Computed values

Crystal & Symmetry & System & Theory & Remark & Result & lab value \\
\hline
Cu2HgSnTe2Se2 & C2 & - & r²SCAN+rVV10 & - & field gradient Vzz (Hg) -3.91 ×10²¹ V/m²; field gradient's asymmetry (Hg) 0.58 & - \\
ML gallium telluride in contact with iridium ditelluride & - & - & r²SCAN+rVV10 with HSE06 band edges & this method failed a lab check: a barrier's change between two contacts, against spectra & electron barrier 1.024 eV; hole barrier 1.099 eV & - \\
AuPd$_{3}$Mg$_{2}$ & Cmmm & 197Au Mössbauer resonance & r²SCAN & - & quadrupole splitting (Au) 1.10 mm/s; field gradient Vzz (Au) 9.98 ×10²¹ V/m²; field gradient's asymmetry (Au) 0.48 & - \\
Cu$_{2}$SrO$_{2}$ & I4$_{1}$/amd & at the r²SCAN equilibrium geometry & G0W0@HSE06 & - & calculated least direct gap 3.82 eV & band gap = 3.3 eV \\
amorphous Si$_{0.4}$N$_{0.4}$O$_{0.2}$ & - & V$_{O}$ & HSE & this method missed its lab check in oxides; a learned potential made the glass; only 6 of 12 sites gave a value & standard deviation over sites of the vertical level above valence band (charge +1 to +2) 0.46 eV & - \\
Cu2CdSnSe2S2 & Fmm2 & holes & HSE06 + spin-orbit coupling & - & Seebeck coefficient at 300 K (doping 1e+18 per cm³) 499 μV/K; Seebeck coefficient at 300 K (doping 1e+19 per cm³) 309 μV/K; Seebeck coefficient at 300 K (doping 1e+20 per cm³) 156 μV/K; Seebeck coefficient at 300 K (doping 1e+21 per cm³) 62 μV/K & - \\
orthorhombic Cu$_{3}$AsS$_{4}$ & - & Mo$_{As}$ & HSE & - & transition level above valence band (+1/0) 0.66 eV; transition level below conduction band (+1/0) 0.28 eV & - \\
Cu$_{3}$PSe$_{3}$S & Cm & H$_{i}$ & DD-RSH-CAM & - & transition level above valence band (+1/-1) 0.71 eV; transition level below conduction band (+1/-1) 0.60 eV & - \\
AuSrBaSi$_{3}$ & Fmmm & - & r²SCAN & - & field gradient Vzz (Au) 42.8 ×10²¹ V/m²; field gradient's asymmetry (Au) 0.17; quadrupole coupling size (Au) 566 MHz; highest NQR line (Au) 284 MHz & - \\
iridium trifluoride (10$\bar{1}$1)/AlGaN$_{2}$ (010) [wurtzite (10-10)] & - & - & r²SCAN+rVV10 & - & work of separation 1.53 J/m²; interface dipole 1.51 eV & - \\
zinc-blende cuprous bromide & - & at the r²SCAN equilibrium geometry & G0W0@PBE & - & calculated band gap 2.27 eV & band gap = 2.91 eV (γ, 298 K, direct) \\
Sn$_{3}$IrNi$_{2}$Sc$_{3}$ & P$\bar{6}$2m & - & r²SCAN & - & field gradient Vzz (Ir) 26.0 ×10²¹ V/m²; field gradient's asymmetry (Ir) 0.00; quadrupole coupling size (Ir) 512 MHz; highest NQR line (Ir) 256 MHz & - \\